First-principles data

Calculations on Ba2ZrPbO6 (P4/mmm) (+2% uniaxial strain along [110], other dimensions held) with PBEsol yield a calculated band gap of 0.38 eV.

Calculations on PbAl₂HfO₆ (P4/mmm) with PBE yield a calculated band gap of 2.28 eV.

With r2SCAN, we obtain for GaVSe₄ (Cmmm) a calculated band gap of 0.00 eV.

Calculations on NaAuBr₃ (C2/m) (under +1.12% shear between [001] and [010]) with optB88-vdW yield a calculated band gap of 0.36 eV.

With HSE06@PBE, we obtain for GeSi₂N₄ (Pm) a calculated band gap of 4.86 eV.

Experiment gives BaSnO3 (Pm-3m) a band gap of 3.1 eV (perovskite). With PBE, we obtain for cubic barium metastannate (Pm-3m) (remark: doubtful) a calculated band gap of 0.33 eV.

With HSE06@PBE, we obtain for lead niobate (R3) a calculated band gap of 4.55 eV.

In experiments on unstrained YBi2O4Cl (P4/mmm), the band gap is 2.5 eV (powder, diffuse reflectance). With PBE0@PBE, we obtain for YBi₂O₄Cl (P4/mmm) (+2.25% biaxial strain parallel to (110)) a calculated band gap of 3.08 eV.

Calculations on Fe4CoPt2Ni (Cm) (-2.25% biaxial strain in the (001) plane, other dimensions held) with PBEsol yield a calculated band gap of 0.00 eV.

Calculations on silver tantalate (R-3c) with LDA yield a calculated band gap of 1.66 eV.

In the lab, unstrained AlSb (cubic, F-43m) shows a band gap of 1.62 eV (298 K). Calculations on aluminium antimonide (-4.5% biaxial strain parallel to (001)) with B3PW91 yield a calculated band gap of 1.70 eV.

Calculations on KAlHf₂O₆ (P4/mmm) with PBEsol (remark: doubtful: the gap is so narrow that the bands may be crossed or inverted) yield a calculated band gap of 0.14 eV.

With PBE, we obtain for TiWCP (P-6m2) (-0.5% uniaxial strain parallel to [0001]) a calculated band gap of 0.00 eV.

With HSE06@PBE, we obtain for a two-dimensional crystal of In₄Te₂SeS (uniaxial Δa/a0 = +1.5% at fixed transverse dimensions, with a the shortest lattice vector) a calculated band gap of 1.55 eV.

Calculations on Tl₃As₅O₉ (P31m) with BLYP yield a calculated band gap of 3.02 eV.

Calculations on hafnium zirconate (Pmmn) (+1% biaxial strain parallel to (001)) with HSE06@PBE yield a calculated band gap of 6.08 eV.

Calculations on Ba₂LaTaO₆ (R-3) with PBE yield a calculated band gap of 3.72 eV.

With PBE0@PBE, we obtain for Cd₅SnS₂Se₄ (P3m1) a calculated band gap of 1.88 eV.

With PBEsol, we obtain for LaBiAl₂O₆ (P-3m1) a calculated band gap of 2.11 eV.

Calculations on SrInGe (Pnma) (+3% strain along [100], no Poisson relaxation) with revPBE yield a calculated band gap of 0.00 eV.

Calculations on Bi₂ScAlO₆ (P4/mmm) (under 8 GPa) with TPSS yield a calculated band gap of 1.01 eV.

With PBEsol+D3(BJ), we obtain for zinc metasilicate (R32) a calculated band gap of 3.11 eV.

In experiments on unstrained C (graphite, P63/mmc), the band gap is 0.0 eV (0 K). Calculations on graphite (carbon) (P6₃/mmc) (+1% biaxial strain parallel to (0001)) with rSCAN yield a calculated band gap of 0.00 eV.

With PBE, we obtain for SrSnTi₂Se₆ (P4/mmm) (under 4.5 GPa) a calculated band gap of 0.00 eV.